Calculated properties

manganese zinc oxide MnZnO₃ (R32, rhombohedral), under biaxial strain of -3% in the (0001) plane / GGA-PBEsol / net magnetic moment: 0.0 μB/atom
CSi5 (I-4m2) / GFN1-xTB (tight binding) / shear modulus (Hill average): 57.91 GPa / Young's modulus (Hill average): 148.5 GPa / elastic constant C11: 203.8 GPa / elastic constant C12: 58.62 GPa / elastic constant C13: 83.62 GPa / elastic constant C33: 164.8 GPa
AgBiNCl (R3m, rhombohedral) / r2SCAN+rVV10 / theoretical band gap: 1.0 eV
cobalt zirconium phosphide CoZrP₂ (P4/nmm, tetragonal), +3% uniaxial deformation along [001], cell otherwise fixed / MACE-MPA-0 (machine-learned potential) / lowest optical phonon at the zone centre (negative if imaginary): 40.27 cm⁻¹
fergusonite YNbO4 (C2/c), +1.5% uniaxial strain along [001] / r2SCAN+rVV10 / theoretical band gap: 4.0 eV; vs measured: unstrained YNbO4 (C2/c): band gap 4.1 eV (powder, absorption edge and luminescence excitation)
ordered Ga₀.₂Al₀.₈P (Cm, monoclinic) / GGA-PBEsol (remark: doubtful) / mean electron effective mass: 0.33 m_e
KAgCl₂ (potassium dichloroargentate(I)) (P4/mmm, tetragonal) / vdW-DF / theoretical smallest direct gap: 2.796 eV
Ir3AlPb2I2 (Imm2) / rev-vdW-DF2 / volume: 24 Å³/atom
MoRu2Ir2Al4 (P3m1), +3% uniaxial strain along [0001] / GGA-PBEsol / density of states within about 0.2 eV of the Fermi level: 0.688 states/eV per atom / energy relative to the unstrained cell: 4.183 meV/atom / uniaxial stress, positive in tension: 2.920 GPa
cubic strontium ferrate(IV) / GGA-PBEsol / net magnetic moment: 0.7 μB/atom; vs measured: saturation moment per atom 0.7 μB (in a saturating field, 4 K, pulsed-field magnetization along [111])
AgCu2In (F-43m) / GGA-PBE / volume: 16 Å³/atom
InGaO3 (R32), +1.2% biaxial strain in the (0001) plane / LDA / theoretical band gap: 1.1 eV; vs measured: unstrained InGaO3 (β-Ga2O3 type, C2/m): band gap 3.3 eV (approximate)
Sc₃C₂Cl (P-3m1, trigonal) / GGA-PBEsol / shear modulus (Hill average): 73.10 GPa / Young's modulus (Hill average): 179.3 GPa / elastic constant C11: 252.2 GPa / elastic constant C12: 67.56 GPa / elastic constant C13: 43.90 GPa
GeSi7C8 (Pm) / GFN1-xTB (tight binding) / hole mass (harmonic mean over directions): 1.004 m_e
Mg₁₀GeBi (C2, monoclinic), under biaxial strain of +0.8% in the (001) plane / AM05 (remark: doubtful) / energy relative to the unstrained cell: 0.614 meV/atom
rhombohedral tetraaluminium tricarbide / SCAN / theoretical band gap: 1.6 eV; vs measured: band gap 2.3 eV (single crystal, optical absorption)
ordered Hf₀.₅Zr₀.₅O₂ (P-4m2, tetragonal), +2.4% axial strain in the [001] direction / GGA-PBEsol / lattice constant a: 3.560 Å / lattice constant c: 5.278 Å / density: 8.283 g/cm³ / mean distance to the nearest neighbour: 2.058 Å / shortest distance from O to its first shell of neighbours: 2.052 Å / longest distance from O to its first shell of neighbours: 2.064 Å
ordered Hf₂ZrSi₀.₅Ge₀.₅O₈ (P-4m2, tetragonal) / r²SCAN / mean electron effective mass: 0.56 m_e
Ta₂NbGe₃Si₃ (C2, monoclinic), +1.5% axial strain in the [100] direction / GGA-PBEsol / longest distance from Ge to its first shell of neighbours: 2.877 Å / mean transverse strain: -0.255 %
Ag2Cu3AuSn2 (Pm), -1% biaxial strain in the (001) plane / GGA-PBE / density of states within about 0.2 eV of the Fermi level: 0.281 states/eV per atom / energy relative to the unstrained cell: 1.347 meV/atom / mean in-plane stress, positive in tension: -1.142 GPa
ordered CoNiSn₀.₅Si₃.₅ (Fmm2, orthorhombic) / r²SCAN / volume: 14 Å³/atom
GeSi9 (I-4m2) / vdW-DF-cx (remark: doubtful) / mean electron effective mass: 0.26 m_e
HfSnSiGeO8 (I-4m2) / SevenNet-0 (machine-learned potential) (remark: without LO-TO splitting) / highest zone-center phonon frequency: 934 cm-1
GeS (germanium(II) sulfide) (R3m, rhombohedral), under biaxial strain of -2% in the (0001) plane / rev-vdW-DF2 / lattice constant a: 3.722 Å / lattice constant c: 10.10 Å / density: 4.305 g/cm³ / mean distance to the nearest neighbour: 2.528 Å / shortest distance from Ge to its first shell of neighbours: 2.528 Å / longest distance from Ge to its first shell of neighbours: 2.528 Å; vs measured: unstrained GeS (amorphous): density 3.31 g/cm³ (freshly precipitated powder)